Simulation summary

SrZnSi$_2$O$_6$ (R$\bar{3}$) by r²SCAN+D3(BJ)-ATM => m$_h$* (harmonic average over directions) 1.967 mₑ
C4H7BrINTe2 (Cc), at 9 GPa by DFT (r2SCAN) => m$_h$* (harmonic average over directions) 1.432 mₑ
Tl$_2$PdF$_3$I (Amm2) by mBJ (remark: doubtful) => m$_h$* (harmonic average over directions) 1.489 mₑ
YLuAl₂O₆ (P3̄m1) by DFT (r2SCAN) => m$_h$* (harmonic average over directions) 1.274 mₑ
AsPTe$_2$S$_4$ (P1) by DFT (LDA) (remark: doubtful) => m$_h$* (harmonic average over directions) 0.705 mₑ
Ag$_2$Al$_2$S$_3$Te (C2) by hybrid DFT (HSE06) (remark: doubtful) => m$_h$* (harmonic average over directions) 1.200 mₑ
InScZnO$_4$ (R3m), (0001) plane strained biaxially by +2%, remaining dimensions unchanged by DFT (PBEsol) (remark: doubtful: two programs disagree under PBEsol) => m$_h$* (harmonic average over directions) 0.850 mₑ
La$_2$AgAuO$_4$ (P$\bar{1}$), uniaxial strain ε = +1% along [010] by DFT (PBEsol) (remark: doubtful) => m$_h$* (harmonic average over directions) 0.747 mₑ
Ge$_2$SnSSe$_5$ (Cm) by SCAN+rVV10 (remark: doubtful) => m$_h$* (harmonic average over directions) 0.404 mₑ
SrZrSeO$_6$ (P312) by TASK (remark: doubtful) => m$_h$* (harmonic average over directions) 4.638 mₑ
YAgSe$_2$ (C2/m), biaxially strained by +3% in the (100) plane by DFT (r2SCAN) => m$_h$* (harmonic average over directions) 0.722 mₑ, strain energy per atom 11.98 meV/atom, mean in-plane stress (negative in compression) 2.395 GPa
ZnSiCl6 (R-3) by DFT (r2SCAN) (remark: doubtful) => m$_h$* (harmonic average over directions) 1.703 mₑ
CdMg$_3$Zn$_4$Se$_8$ (P3m1) by DFT (PBEsol) => m$_h$* (harmonic average over directions) 0.421 mₑ
CuAuAl$_2$Te$_4$ (I$\bar{4}$), external pressure of 2 GPa by DFT (LDA) => m$_h$* (harmonic average over directions) 0.202 mₑ
C$_{10}$H$_{10}$F$_6$IN$_2$P (C2/m) by HSE06+D3 (remark: doubtful) => m$_h$* (harmonic average over directions) 1.787 mₑ
RbLi₂InF₆ (R3̄) by DFT (r2SCAN) (remark: doubtful) => m$_h$* (harmonic average over directions) 3.935 mₑ
C$_4$H$_{10}$Cl$_2$N$_{10}$Zn (C2/c) by r²SCAN+D3(BJ) (remark: doubtful) => m$_h$* (harmonic average over directions) 8.162 mₑ
2H-WSe2 (P63/mmc), +2.25% shear strain between [1-100] and [11-20] by DFT (PBEsol) => m$_h$* (harmonic average over directions) 0.886 mₑ [measured: WSe2 (monolayer, P63/mmc): hole mass 0.45 m_e (monolayer, temperature dependence of Shubnikov-de Haas oscillation amplitude)]
TaNb$_3$O$_8$F$_4$ (Pmm2) by DFT (PBEsol) (remark: doubtful) => m$_h$* (harmonic average over directions) 1.423 mₑ
CH$_3$F$_2$NOS (P$\bar{1}$) by r²SCAN+D3(BJ) (remark: doubtful) => m$_h$* (harmonic average over directions) 6.496 mₑ
AlGeTe$_3$ (P$\bar{3}$1m) by r²SCAN+rVV10 => m$_h$* (harmonic average over directions) 0.318 mₑ
Cu$_2$ZnCdGa$_2$S$_6$ (P1), biaxially strained by -1.2% in the (001) plane by DFT (PBEsol) => m$_h$* (harmonic average over directions) 0.344 mₑ, strain energy per atom 2.760 meV/atom, mean in-plane stress (negative in compression) -1.920 GPa
Ta$_4$Os$_2$NiPdSn$_4$ (I$\bar{4}$), biaxially strained by +3% in the (001) plane by DFT (PBEsol) (remark: doubtful) => m$_h$* (harmonic average over directions) 0.441 mₑ
Y$_3$NbO$_7$ (Pnma) by r²SCAN+D3(BJ)-ATM => m$_h$* (harmonic average over directions) 2.934 mₑ